[HSE06] AlN [Fm-3m], -0.5% biaxial strain in the (111) plane: calculated smallest direct gap = 7.428 eV [experimental value: AlN (F-43m): smallest direct gap 5.93 eV (film, spectroscopic ellipsometry)]
[r²SCANh] SrZrO3 [R3c, #161], using the CaZrO3 cell parameters: calculated smallest direct gap = 5.586 eV
[evGW0@r²SCAN] BCT-ZnO, [001] axis strained uniaxially by +2.4%: calculated smallest direct gap = 2.787 eV [experimental value: unstrained ZnO (P63mc): band gap 3.2 eV (bulk)]
[HSE06] Al3N2P [I-4m2, #119]: calculated smallest direct gap = 1.454 eV, shear modulus (Hill average) = 81.80 GPa, Young's modulus (Hill average) = 208.5 GPa, elastic constant C11 = 296.1 GPa, elastic constant C12 = 59.52 GPa, elastic constant C13 = 126.8 GPa